Computed values

Compound  Space group  Case  Theory  Volume [Å³ per atom]  experiment
Sc$_{2}$GeSiO$_{7}$  Cm  pressure: 4 GPa  MACE-MPA-0 (machine-learned potential)  12.0  -
MgZn$_{3}$Sn$_{2}$Si$_{2}$N$_{8}$  C2  uniaxial [100] strain of -1.2%  GGA-PBE  12.1  -
Co-Fe compound Co$_{3}$Fe  C2/m  -  GGA-PBE  11.1  -
Zr$_{2}$CSn MAX phase  -  -0.75% biaxial strain parallel to (0001)  GGA-PBEsol  17.5  -
ordered Mg$_{0.5}$Hg$_{0.5}$Se  P3m1  uniaxial [1-100] strain of -2.25%  r2SCAN meta-GGA  27.7  -
alpha-Hg$_{3}$S$_{2}$Cl$_{2}$  -  pressure: 4 GPa  GGA-PBE  24.5  Hg3S2Cl2 (I213) at ambient pressure: volume = 25.52 Å³/atom (diffraction)
Fe-Ru-Co-Ni compound FeRuCo$_{3}$Ni$_{3}$  P-4m2  uniaxial [100] strain of +1%  GGA-PBE  11.5  -
Sr$_{4}$WFe$_{3}$O$_{12}$ (strontium tungsten iron oxide)  P4/mmm  -  MACE-MPA-0 (machine-learned potential)  12.6  -
CoNi$_{3}$GeSi$_{3}$  Pm  -  GGA-PBEsol  12.1  -
GeSi$_{2}$  Cm  -  PET-MAD-S 1.6 (machine-learned potential)  21.0  -
ordered PbS$_{0.5}$Te$_{0.5}$  P3m1  -  DFT-LDA  35.9  -
ordered Ga$_{0.75}$Al$_{0.25}$N  P3m1  -1.2% biaxial strain parallel to (10-10)  GFN1-xTB (tight binding)  12.6  -
ScZnGaC$_{2}$ (scandium zinc gallium carbide)  P-4m2  -  RPBE  14.7  -
TiCrC (titanium chromium carbide)  R3m  -  WC  11.1  -
TaNb2Co3  P4/mmm  spins alternating (100) planes  GGA-PBEsol  13.6  -
Y$_{2}$O$_{2}$Te  I4/mmm  -1% biaxial strain parallel to (001)  GGA-PBEsol  18.4  -
Hf$_{3}$Si$_{3}$N$_{8}$  C2  -  PET-OMat-S+D3(BJ) (machine-learned potential)  11.6  -
layered LiTiO$_{2}$  -  -  GGA-PBEsol  8.8  -
Pt-Au compound Pt$_{4}$Au$_{3}$  R3m  uniaxial [0001] strain of +2%  PET-OMat-S (machine-learned potential)  16.6  -
S1 Se1 Sn5 Te3  I4mm, no. 107  (110) biaxial strain, ε = +2%  GGA-PBE  32.0  -
TaCr$_{5}$N$_{6}$ (tantalum chromium nitride)  P-6m2  +1.5% biaxial strain parallel to (0001)  MACE-MPA-0 (machine-learned potential)  8.9  -
ZrNbN$_{2}$ (zirconium niobium nitride)  Imma  -  r2SCAN meta-GGA  11.4  -
Ge$_{2}$SiN$_{4}$  Imma  -3% biaxial strain parallel to (001)  SevenNet-0+D3(BJ) (machine-learned potential)  9.2  -
MoSi2-type TaNi$_{2}$  -  +1.5% biaxial strain parallel to (100)  MACE-MPA-0 (machine-learned potential)  13.5  unstrained TaNi2 (I4/mmm): volume = 13.11 Å³/atom (diffraction)